Calculated properties

Na2CO3 (C2/m)
functional: PBEsol
conduction-band effective mass: 0.62 m_e

Fe2Co3Ni (P3m1), +3% biaxial strain in the (11-20) plane
functional: LDA
net magnetic moment μ: 1.78 μB/atom

Pd9In2Sn (P-3m1)
functional: SCAN
remark: doubtful: it includes the strain energy of another functional's geometry
heat of formation: -0.47 eV atom⁻¹

NaYPb2O6 (P4/mmm)
functional: PBEsol
ρ_calc: 7.107 g/cm3
mean nearest-neighbour distance: 2.257 Å
lattice parameter along the a axis: 4.108 Å
c-axis lattice parameter: 8.616 Å
mean distance d_avg of the 6 nearest atoms from the Pb site: 2.134 Å

AgTe3 (Im-3m), +1.5% uniaxial strain along [111]
functional: MACE-MPA-0 (machine-learned potential)
volume: 29.1 Å^3/atom
observed: unstrained AgTe3 (R3m): volume = 28.44 Å³/atom (diffraction)

HfPtTi (Pnma), at 10 GPa
functional: PBE
volume: 17.6 Å^3/atom

Ca2ZrTiO6 (P4/mmm)
functional: PBEsol
remark: without LO-TO splitting
highest-frequency Γ mode without LO–TO splitting: 858 cm^-1

MnMoSi2 (P2_1)
functional: revPBE
remark: doubtful: it includes the strain energy of another functional's geometry
heat of formation: -0.34 eV atom⁻¹